Simulation summary

[MS-B86bl] CoAuCu intermetallic (#156), +3% equibiaxial strain in (11-20): magnetic moment = 0.6 μB/atom
[r²SCAN+D3(BJ)-ATM] Rb2H4SeSI2 (#25): volume = 32 Å³/atom
[DFT-HSE06] SiSn (#156): formation energy = 0.2 eV/atom
[r²SCAN-L] La2C (P-3m1): density of states within about 0.2 eV of the Fermi level = 0.737 states/eV per atom, mean Fermi velocity = 3.123 10⁵ m/s
[HSE06+BSE] PbClI (#156): refractive index at 589 nm with excitons = 2.635
[vdW-DF2] GaAl3N2P2 (P3m1), +4.5% biaxial strain in the (0001) plane, other dimensions held: energy relative to the unstrained cell = 41.60 meV/atom, mean in-plane stress, positive in tension = 8.213 GPa
[PBEsol+SOC] hafnium aluminum silicide HfAl2Si (#119): formation energy = -0.4 eV/atom
[r²SCAN+D3(BJ)] Sc4Se3SCl4 (#42), +2% equibiaxial strain in (001): energy relative to the unstrained cell = 7.827 meV/atom, mean in-plane stress, positive in tension = 2.503 GPa
[DFT-HSE06] Bi2Sn2O7 (bismuth pyrostannate) (#12): density = 6.702 g/cm³, mean distance to the nearest neighbour = 2.018 Å, lattice constant a = 6.779 Å, lattice constant b = 10.03 Å, lattice constant c = 5.719 Å, β of the conventional cell = 102.1 °
[DFT-r2SCAN] potassium copper silver carbide K3Cu2AgC6 (#12): hole mass (harmonic mean over directions) = 1.119 m_e, highest zone-centre vibration of the computed cell = 1999 cm⁻¹, energy of mixing from KCuC2 and KAgC2 in the P4/mmm structure = 1.100 meV/atom
[BEEF-vdW] γ-GaSe (R3m): volume = 27 Å³/atom [lab value: GaSe (P63/mmc): volume 24.13 Å³/atom (diffraction)]
[DFT-r2SCAN] Mo2RuIr5Al4 (I4/mmm), -1.6% uniaxial strain along [100] (remark: without LO-TO splitting): highest zone-center phonon = 398 cm-1
[DFT-PBEsol] gallium vanadium oxide Ga3VO7 (#160) (remark: without LO-TO splitting): highest zone-center phonon = 995 cm-1
[DFT-HSE06] Ba4SnGeSeS7 (#1): volume = 30 Å³/atom
[DFT-r2SCAN] Mg3Zn3S2Te3Se (#8), uniaxial [010] strain of -2%: static dielectric constant = 9
[r²SCAN+rVV10+SOC] TiMoS2Te2 (P-6m2): density of states within about 0.2 eV of the Fermi level = 0.784 states/eV per atom, largest spin moment on one atom = 0.068 μB, largest orbital moment on one atom, in size = 0.008 μB